Computed values

At the r2SCAN level, orthorhombic Sr2InAlO5 (space group Cmc21, No. 36) shows an atomic volume of 13.8 A^3/atom. At the r2SCAN+U level, CuIr2O6 (space group P42/mnm) shows an atomic volume of 10.4 A^3/atom. According to r2SCAN+rVV10, Sr2Eu2SbAsO (space group I4mm) has an atomic volume of 27.8 A^3/atom. At the r2SCAN level, orthorhombic Ca2LaCu2Zn2Si4 (space group Immm, No. 71) shows an atomic volume of 19.3 A^3/atom. At the r2SCAN level, CsRb4K3F8 (space group R-3m) shows an atomic volume of 21.7 A^3/atom. In experiments on Sr2Ni(PO4)2 (P21/c), the volume is 13.19 Å³/atom (298 K, diffraction). At the r2SCAN+U level, Sr2Ni(PO4)2 (space group P21/c) shows an atomic volume of 13.4 A^3/atom. At the r2SCAN level, LaCu2Sb2 (space group Cmcm) shows an atomic volume of 22.4 A^3/atom. At the r2SCAN level, tetragonal ordered SrRh2Sn0.5Ge1.5 (space group P-4m2, No. 115) shows an atomic volume of 19.5 A^3/atom. At the r2SCAN level, monoclinic CaPtSi (space group P21/c, No. 14) shows an atomic volume of 19.9 A^3/atom. At the r2SCAN level, tetragonal Ta2CuAu (space group P4mm, No. 99) shows an atomic volume of 16.2 A^3/atom. According to r2SCAN, K6TiF12 (space group R-3) has an atomic volume of 18.7 A^3/atom. According to r2SCAN, monoclinic LiLa2NpS6 (space group P21/c, No. 14) has an atomic volume of 23.6 A^3/atom. According to r2SCAN, orthorhombic Ti2Rh5Sn (space group Pbam, No. 55) has an atomic volume of 14.8 A^3/atom. According to r2SCAN, AcGaRuO6 (space group P-31c) has an atomic volume of 13.7 A^3/atom. At the r2SCAN+rVV10 level, monoclinic Sr2HfS4 (space group P21/m, No. 11) shows an atomic volume of 27.0 A^3/atom. According to r2SCAN+rVV10, TlGa2Cl8 (space group C2/m) has an atomic volume of 27.9 A^3/atom. According to r2SCAN, monoclinic CmAtO5 (space group C2/c, No. 15) has an atomic volume of 15.6 A^3/atom. According to r2SCAN, tetragonal Mn2FeRh (space group I-4m2, No. 119) has an atomic volume of 13.5 A^3/atom. At the r2SCAN+rVV10 level, FrCdSbTe3 (space group P21/m) shows an atomic volume of 39.4 A^3/atom. At the r2SCAN level, tetragonal Mg4NiAg3 (space group P4/mmm, No. 123) shows an atomic volume of 16.9 A^3/atom. According to r2SCAN, Mn3Fe (space group I4/mmm) has an atomic volume of 13.3 A^3/atom. At the r2SCAN level, trigonal Ti10GaSb6 (space group P-31m, No. 162) shows an atomic volume of 18.3 A^3/atom. According to r2SCAN, La5Pt (space group Cm) has an atomic volume of 35.1 A^3/atom. At the r2SCAN+U level, orthorhombic CaMo2O4 (space group Cmcm, No. 63) shows an atomic volume of 12.0 A^3/atom.